When V₆Cr₂Mo₃In (No. 71) (at p = 9 GPa) is calculated with r2SCAN, the lattice constant a is 4.245 Å, the lattice constant b is 6.031 Å, the lattice constant c is 12.63 Å, the density is 8.344 g/cm³, the mean distance to the nearest neighbour is 2.530 Å and the shortest distance from Mo to its first shell of neighbours is 2.508 Å.
In experiments on NaCrSe2 (R-3m) at ambient pressure, the volume is 20.34 Å³/atom (4 K, diffraction). We ran optPBE-vdW on NaCrSe2 (P-3m1) (at 4.5 GPa) and found that its volume is 19.7 Å³/atom.
When SbGaO₂Se (No. 99) ((001) biaxial strain, ε = +0.75%) is calculated with MS2 (remark: doubtful: the pseudopotential, basis or grid may have caused an error), the energy relative to the unstrained cell is 0.038 meV/atom and the mean in-plane stress, positive in tension is 1.182 GPa.
We ran PBEsol on GdCoC₂ (No. 9) and found that its density of states within about 0.2 eV of the Fermi level is 0.305 states/eV per atom, its spin polarisation near the Fermi level is 8.95 % and its largest spin moment on one atom is 6.766 μB.